Calculated properties

Y3Ga11 (Immm); r2SCAN; colour CIELAB (L*) 85; colour CIELAB (a*) 0.00; colour CIELAB (b*) 1; colour CIELAB (C*) 1
Pt2CuAu8 (C2/m); r2SCAN; states at the Fermi level 0.32 per eV per atom
orthorhombic Rh5Mg2Si3 (Cmc21); r2SCAN; plasma frequency 2.78 eV; rms Fermi velocity 3.12 ×10⁵ m/s; resistivity times mean free path 22.6 ×10⁻¹⁶ Ω m²; lowest plasma frequency 2.24 eV; highest plasma frequency 3.06 eV; resistivity times mean free path along best axis 18.6 ×10⁻¹⁶ Ω m²
tetragonal GaPt3 (I4/mcm); r2SCAN; electrons per atom (filled shells, Pt 5d) 8.9; band centre from the Fermi level (filled shells, Pt 5d) -3.37 eV; electrons per atom (filled shells, Ga 4s) 1.2; band centre from the Fermi level (filled shells, Ga 4s) -7.20 eV; electrons per atom (filled shells, Ga 4p) 2.1; band centre from the Fermi level (filled shells, Ga 4p) -4.88 eV
rhombohedral Al7Cu2Ca3 (R-3m); r2SCAN; states at the Fermi level 0.36 per eV per atom
tetragonal Rh2MnNb (P4/mmm); r2SCAN; theoretical band gap 0.00 eV
orthorhombic molybdenum diphosphide (Cmc21); r2SCAN; bulk modulus 182 GPa [measured: bulk modulus = 238 GPa (equation-of-state fit to compression data)]
La2Pd4Si3P (P4mm); r2SCAN; mean interband ε2 from 800 to 2500 nm 24
1T-zirconium diselenide; r²SCAN+rVV10; bulk over shear modulus 1.43; longitudinal sound speed 3.51 km/s; transverse sound speed 2.11 km/s; mean sound speed 2.34 km/s; Debye temperature 236 K; minimum lattice thermal conductivity 0.50 W/(m K)
rhombohedral V2Li3Na3F12 (R-3c); r²SCAN+U; magnetisation 0.20 T
rhombohedral Zn2CuCa (R3m); r2SCAN; nearest neighbours (Cu–Zn) 2.46 Å; nearest neighbours (Zn–Zn) 2.53 Å; nearest neighbours (Ca–Cu) 2.90 Å
tetragonal Zn3Ru (I4/mmm); r2SCAN; nearest neighbours (Ru–Zn) 2.59 Å; nearest neighbours (Zn–Zn) 2.59 Å
monoclinic NiTi2Sb (P21/m); r2SCAN; shear modulus 55.1 GPa; Young's modulus 145 GPa; Poisson ratio 0.31; density 6.75 g/cm³; hydrostatic bulk modulus 127 GPa; universal anisotropy index 1.8
triclinic LiCsN2H4S2O6 (P-1); r2SCAN; mean Bader basin volume (Cs) 37.1 Å³; mean Bader basin volume (Li) 3.1 Å³; mean Bader basin volume (N) 15.7 Å³; mean Bader basin volume (H) 3.1 Å³; mean Bader basin volume (S) 3.9 Å³; mean Bader basin volume (O) 18.3 Å³
Bi2TiO5 (C2/c); r²SCAN shifted to the HSE06 gap + spin-orbit coupling; refractive index at 589 nm (along b) 2.34; refractive index at 589 nm (perpendicular to the ab plane) 2.35; refractive index at 589 nm (along a) 2.38
La6Zn2N (P21/c); r2SCAN; nearest neighbours (La–N) 2.54 Å; nearest neighbours (La–Zn) 3.07 Å